Simulation summary

r²SCAN run on Ag3AsSe3 (R3c, no. 161) finished: cell volume per atom = 23.9 Å^3/atom; vs expt.: volume 23.06 Å³/atom (diffraction)
r²SCAN+rVV10 run on GeRhSc (P-62m, no. 189) finished: cell volume per atom = 16.2 Å^3/atom
r²SCAN run on Li8MnO6 (R-3, no. 148) finished: cell volume per atom = 7.9 Å^3/atom
r²SCAN run on matlockite-type barium hydride bromide finished: cell volume per atom = 25.5 Å^3/atom; vs expt.: volume 25.30 Å³/atom (diffraction)